* tetragonal Li2Sn5 (P4/mbm), Li-site Ga, site fraction 1/8: GGA-PBE (remark: doubtful) density of states within about 0.4 eV of the Fermi level 0.381 states/eV per atom
* malayaite (CaSnSiO5): GGA-PBEsol energy of formation -2.6 eV per atom
* 3R-MoSe2, atomically thin sheet, layer count 1: HSE06@PBE electron affinity 3.5 eV
* monoclinic SiS2 (P21/c), atomically thin sheet, layer count 1: LDA mean electron mass 0.48 electron masses
* PdAu, (11-20)-oriented slab, ≈8-Å-thick layer: GGA-PBEsol (remark: doubtful) height between the outermost atoms 7.045 Å
* LaMnSi2 (Cmcm): BLYP net moment 0.4 μB per atom [lab value: saturation moment per atom = 0.45 μB (powder, 4.2 K, magnetisation extrapolated to infinite field)]
* tetragonal LiBO2, (110) face, 7.4 Å thin film: HSE06@PBE computed band gap 7.0 eV [lab value: bulk LiBO2 (P21/c): optical gap = 7.56 eV (vacuum-UV transmission cutoff)]
* Ga5AlSb6 (C222): GGA-PBEsol bulk modulus 53 GPa
* h-MgO (P63/mmc), (11-20) surface, 5.3 Å film: GGA-PBE mean distance to the nearest neighbour 1.992 Å, distance between the film's outermost nuclei 3.517 Å, shortest distance between two atoms 1.982 Å
* monoclinic Au3In2Bi (C2/m), (010) face, 10.8 Å thin film: GGA-PBE mean distance to the nearest neighbour 2.895 Å, distance between the film's outermost nuclei 8.607 Å, shortest distance between two atoms 2.854 Å
* rutile VO2 (P42/mnm), (001) face, 4.2 Å thin film: GGA-PBEsol density of states within about 0.2 eV of the Fermi level 0.363 states/eV per atom, spin polarisation near the Fermi level 97.69 %, largest spin moment on one atom 0.577 μB
* orthorhombic IrNi2Cu (Pmmm), (110) face, 8.4 Å thin film: PW91 density of states within about 0.2 eV of the Fermi level 1.731 states/eV per atom
* InAl5N6 (P3m1), O substituting for N (site 2 of 6), 16.7% O: PBEsol+D3 (remark: doubtful) net spin moment of the cell 0.090 μB, largest spin moment on one atom 0.010 μB
* silver subfluoride (Ag2F), (11-20) face, 7.6 Å thin film: GGA-PBE mean distance to the nearest neighbour 2.457 Å, distance between the film's outermost nuclei 6.224 Å, shortest distance between two atoms 2.441 Å
* SnReS4, atomically thin sheet: HSE computed band gap 0.0 eV
* Cd2AsPSe6, neutral antisite Se on the Cd sublattice (site 2 of 2) in a sheet, supercell size: 30 atoms, reference: pure elements: PET-OMat-S (machine-learned potential) defect formation energy 2.3 eV
* rhombohedral Hg2STe (R3m), (11-20) face, 8.8 Å thin film: GGA-PBEsol ionization potential 5.2 eV
* CuAl5, (001)-oriented slab, ~13 Å slab cut parallel to {111} of the cubic parent structure, with Ga occupying the outermost Al sites: GGA-PBEsol (remark: doubtful) density of states within about 0.2 eV of the Fermi level 0.339 states/eV per atom
* orthorhombic InGaP2 (Amm2): GGA-PBE volume 24 Å³ per atom
* h-ScN (P63/mmc): PET-OMAD-S (machine-learned potential) volume 13 Å³ per atom [lab value: ScN (Fm-3m): volume = 11.46 Å³/atom (diffraction)]
* orthorhombic TiB (Pnma), (001) face, 6.8 Å thin film: r²SCAN (remark: doubtful: it includes the strain energy of another functional's geometry) surface energy 3.3 J/m²
* tetragonal TiMoFe2 (P4/mmm): PET-OMat-S (machine-learned potential) (remark: without LO-TO splitting) top optical phonon 302 cm⁻¹
* zincite (ZnO), (10-10) face, 11.2 Å thin film: GGA-PBEsol surface energy 1.0 J/m²
* monoclinic NaLaHfZrO6 (Cm): r²SCAN volume 13 Å³ per atom